When N₄NbTaTi₂ (#139) is calculated with r²SCAN, the DOS within ~0.4 eV of E_F is 0.437 states/eV per atom.
When a neutral Pd-site vacancy (site 4 of 4) in MoPd₆Ti (#25) (32 atoms/cell) is calculated with HSE, the DOS within ~0.4 eV of E_F is 0.514 states/eV per atom.
When Ti incorporated on the Bi sublattice (site 1 of 2) in Bi₃Se₄ (#166) (sublattice concentration 1/12) is calculated with HSE06+D3(BJ), the net spin magnetization integrated over the cell is 2.15 Bohr magnetons and the largest local magnetic moment (spin contribution) is 1.607 Bohr magnetons.
We ran rigid-ion Morse (force field) on Mg4SnGeO8 (F-43m) and found that its mean atomic volume is 11.0 Å3/atom.
When Ge₃PdPtSiV₆ (#6) is calculated with MS-PBEl (remark: doubtful: it includes the strain energy of another functional's geometry), the mixing enthalpy with respect to Pm PtPdV₆Si₄ and Pm PtPdV₆Ge₄ is -0.129 meV atom⁻¹.
We ran r²SCAN on Co2AgNi6Cu6 (Fmm2) and found that its mean nearest-neighbour (NN) distance of silver for a coordination number of 12 is 2.615 angstrom.
We ran r2SCAN+rVV10 on the (1 1 0) surface plane of F₈Ni₂Pt (#12) (10.8 Å thick film) (remark: not the ground state) and found that its largest local magnetic moment (spin contribution) is 1.752 Bohr magnetons.
We ran HSE on a neutral F self-interstitial in F₆HgLiRb (#149) (27 atoms/cell) and found that its DOS within ~0.4 eV of E_F is 0.292 states/eV per atom.
We ran GGA-PBEsol on the (1 1 0) surface plane of Fe₄Ge (#87) (8.7 Å thick film) and found that its magnetization M is 1.83 μB per atom.
We ran HSE on the (110) surface of TaAu4 (I4/mmm) (8.2 Å film) (remark: doubtful: it includes the strain energy of another functional's geometry) and found that its specific surface energy is 1.41 J m⁻².
When P incorporated on the O sublattice (site 3 of 3) in Ag₂O₃Se (#14) (4.17% P doping) is calculated with DSH, the computed largest energy gap near the Fermi level is 1.985 eV, the computed E_LUMO − E_HOMO is 1.434 eV, the net spin magnetization integrated over the cell is 1 Bohr magnetons and the largest local magnetic moment (spin contribution) is 0.239 Bohr magnetons. In the lab, undoped Ag2O3Se (P21/c) shows a band gap of 3.72 eV (powder, diffuse reflectance).
When a slab model of the (110) surface of AgAuHf (thickness ≈ 8 Å, Cu substituted for the outermost Ag) is calculated with HISS, the work function Φ is 4.42 eV.
We ran HSE on a neutral O-site vacancy (3-fold site) in AuCoNa₄O₅ (#63) (44 atoms/cell) (remark: doubtful) and found that its computed largest energy gap near the Fermi level is 1.866 eV.
When the (100) surface of KNaEuNbO5 (P4/nmm) (5.6 Å film) is calculated with HSEsol, the computed energy band gap is 3.53 eV.
We ran MACE-MPA-0 (machine-learned potential) on Ni substituting for Rh in NbRhAs2 (Pnma) (1 in 8) and found that its ΔE_sub is 0.36 eV.
When a slab model of the (110) surface of MgZn₂Zr (around 12 Å in thickness) is calculated with r²SCAN, the DOS within ~0.2 eV of E_F is 0.486 states/eV per atom.
We ran vdW-DF2 on the (100) surface of Zn2GaPN4 (I-4) (4.5 Å film) (remark: doubtful: it includes the strain energy of another functional's geometry) and found that its specific surface energy is 2.19 J m⁻².
When the (0 0 1) surface plane of ferberite (FeO₄W) (#13) (7.4 Å thick film) is calculated with r2SCAN+rVV10 (remark: doubtful: it includes the strain energy of another functional's geometry), the specific surface energy is 1.34 J m⁻².
When Zr6FeSn2 (P-62m) is calculated with r²SCAN, the mean atomic volume is 21.4 Å3/atom.
We ran HSE03 on the (10-11) surface plane of Co₂CuSn₄ (#166) (10.5 Å thick film) and found that its computed energy band gap is 0.00 eV.
When Co₃Si₇ (#229) is calculated with r²SCAN, the computed largest energy gap near the Fermi level is 0.281 eV and the computed E_LUMO − E_HOMO is 0.281 eV.
We ran HSE on the (1 0 0) surface plane of Cu₂FePt (#119) (5.5 Å thick film) and found that its magnetization M is 0.95 μB per atom.
When a neutral In-on-Cr antisite in AuInCr4S8 (F-43m) (28-atom cell, from the pure elements) is calculated with AM05 (remark: doubtful: it includes the strain energy of another functional's geometry), the energy of formation is 0.44 eV.
When the (0 1 0) surface plane of FO₃SeY (#11) (3.5 Å thick film) is calculated with CHGNet 0.3.0 (machine-learned potential), the specific surface energy is 0.37 J m⁻².
We ran GGA-PBEsol on the (10-10) surface plane of GeSc₂Se (#166) (6.6 Å thick film) and found that its work function Φ is 3.80 eV.
When the (10-10) surface plane of AlMgY₄Zn₂ (#166) (7.3 Å thick film) is calculated with HSEsol, the work function Φ is 3.37 eV.
We ran HSE06+D3 on a sheet of InClBr2 (P1) (2 layers) and found that its ⟨d_NN⟩ is 2.612 angstrom, its distance between the outermost atomic planes is 9.676 angstrom and its average interlayer distance d is 6.510 angstrom.
We ran LDA on Mg incorporated on the In sublattice (site 3 of 3) in Ag₃Ba₂GaIn₄ (#21) (sublattice concentration 1/12) (remark: doubtful: it includes the strain energy of another functional's geometry) and found that its ΔE_sub is 0.43 eV.
We ran HSE on Co₄Hf₈SbSn₃ (#8) (remark: doubtful: it includes the strain energy of another functional's geometry) and found that its ΔE_f is -0.29 eV/atom.
We ran HSE on Pt incorporated on the Al sublattice in D03 AlCu₃ (sublattice concentration 1/8) and found that its DOS within ~0.4 eV of E_F is 0.209 states/eV per atom.
We ran r²SCAN on the (11-20) surface of Ca2SnTe3 (P-3m1) (11.1 Å film) and found that its ionization potential (IP) is 4.20 eV.
When CuHfTe₂Ti₅ (#38) is calculated with HSE, the computed energy band gap is 0.00 eV.